DFT results

Calculations on VMo<sub>3</sub> (Cmmm, #65) with PBEsol yield a volume per atom of 14.8 Å3/atom.
With PBE+D3(BJ), we obtain for WMoS<sub>2</sub>Se<sub>2</sub> (Cm, #8) (remark: doubtful) an electron band mass of 0.59 m_0.
With PBE, we obtain for PbSc<sub>2</sub>ZrO<sub>6</sub> (P2<sub>1</sub>/c, #14) an electron band mass of 0.58 m_0.
With SevenNet-0 (machine-learned potential), we obtain for In<sub>2</sub>GaAlO<sub>6</sub> (R3, #146) a bulk modulus K of 156 GPa.
Calculations on Rb4GaTaF12 (P-3m1) with PBEsol yield a volume per atom of 17.7 Å3/atom.
Calculations on AgInPBr (I2<sub>1</sub>2<sub>1</sub>2<sub>1</sub>, #24) (at 4 GPa) with r2SCAN yield a volume per atom of 26.0 Å3/atom.
With PET-OMat-S (machine-learned potential), we obtain for SnP (P6<sub>3</sub>/mmc, #194) (from an initial WZ structure) a volume per atom of 26.4 Å3/atom.
With HSE06@PBE, we obtain for Ba<sub>2</sub>HfZrO<sub>6</sub> (P4/mmm, #123) (+1.5% [001] uniaxial strain) a calculated lowest direct bandgap of 5.361 eV.
Calculations on Mg5ZnO6 (R3) with r2SCAN+D4 yield a volume per atom of 11.7 Å3/atom.
With PBEsol, we obtain for ScAl<sub>3</sub>O<sub>6</sub> (Cm, #8) a mean first-shell distance at the Al site of 1.858 Å.
Calculations on coesite (SiO<sub>2</sub>) (C2/c, #15) (ε<sub>biax</sub> = -3% in the (001) plane) with GLLB-SC yield a calculated lowest direct bandgap of 9.915 eV. Experiment gives unstrained SiO2 (P42/mnm) an optical gap of 8.75 eV (single crystal, 290 K, optical absorption threshold).
Calculations on Sr2TiSnO6 (Pmm2) (at 5 GPa) with PBEsol yield a cell parameter a of 3.946 Å, a cell parameter along the b axis of 7.855 Å, a cell length c of 3.959 Å, a calculated density of 5.925 g cm⁻³, a mean nearest-neighbour distance of 2.083 Å and a shortest bond length from Sn to its first coordination sphere of 1.973 Å.